Computed values

crystal	space group	case	functional	remark	result	lab value
frankdicksonite (BaF2)	-	input structure in space group C2/m	PET-OMAD-S (machine-learned potential)	-	incompressibility 64 GPa	bulk modulus = 57 GPa (cubic, polycrystal, 293 K)
Al4Co4TaTi	Cmmm	-	LDA	-	computed band gap 0.00 eV	-
Ba2InO6Ru	Fm-3m	+1.5% biaxial strain in (111), no Poisson relaxation	r2SCAN	not the ground state	total magnetic moment per atom 0.30 μB per atom	-
AlKS2	Ama2	-	r2SCAN	-	cell volume per atom 29.4 Å3/atom	-
Ir2Nb3Zr3	R32	-	r2SCAN	doubtful: the average over energy may be far from the value at the Fermi level itself, and can even change the other way	DOS near E_F (about ±0.2 eV) 0.758 states/eV per atom	-
CaNi4O8	R-3m	uniaxial strain ε = -1% along [0001]	r2SCAN	without LO-TO splitting	highest Γ-point phonon frequency 642 cm⁻¹	-
AsGa4NP2	R3m	-	SevenNet-l3i5 (machine-learned potential)	-	frequency of the lowest Γ-point optical mode (negative values denote imaginary frequencies) 52.70 cm⁻¹	-
Nb2O7Sr2	C2/m	-	r2SCAN	-	cell volume per atom 17.8 Å3/atom	Nb2O7Sr2 (Cmc21): volume = 13.58 Å³/atom (diffraction)
Br4ClIIn2	Cm	in the unit cell of Sc2Br4ICl	HSE06+D3	-	mean distance to the closest neighbouring atom 2.658 Å; mean distance between the indium site and the 6 closest atoms 2.696 Å	-
SrIn2O4	Pnma	-3% biaxial strain in the (010) plane	M05	-	computed band gap 4.57 eV	unstrained SrIn2O4 (tunnel structure, Pnma): band gap = 3.6 eV
Ir5Ta	C2/m	in the unit cell of TaPt5	r2SCAN	without LO-TO splitting	highest Γ-point phonon frequency 152 cm⁻¹	-
Al3AsP2	P-4m2	-	GFN1-xTB (tight binding)	-	Hill-averaged shear modulus G_H 34.28 GPa; E_Hill 88.29 GPa; single-crystal elastic constant C11 123.1 GPa; single-crystal elastic constant C12 30.38 GPa; single-crystal elastic constant C13 54.33 GPa; single-crystal elastic constant C33 99.65 GPa	-